First-principles data

formula	space group	method	volume [Å³/atom]	experiment
orthorhombic Cu2BaSi	Pmmn	MACE-MPA-0 (machine-learned potential)	22.0	-
monoclinic ZnHgCdS3	C2	r2SCAN meta-GGA	21.0	-
Ag2Sn2SiGe3Te8	C2/m	GGA-PBEsol	25.9	-
KInTe2	I4/mcm	HSE06 hybrid DFT	35.4	volume 33.53 Å³/atom (diffraction)
MnP-type NiGe	-	GGA-PBEsol	13.1	volume 13.40 Å³/atom (diffraction)
BaCa3Co2Na2N2	Fmmm	r2SCAN meta-GGA	20.8	-
monoclinic CdNaCsO2	C2/c	SevenNet-0 (machine-learned potential)	19.8	-
hexagonal GaMn3Hf2	P6_3/mmc	SevenNet-l3i5 (machine-learned potential)	14.7	-
HfMoGe	Pnma	r2SCAN meta-GGA	17.1	-
ZrSnSe4	P2/m	r2SCAN+D3(BJ)	26.1	-
ZrSnS4	P21/m	r2SCAN+D3(BJ)	23.0	-
Cd4Zn2S3Te3	Cm	PET-OMAD-S (machine-learned potential)	27.0	-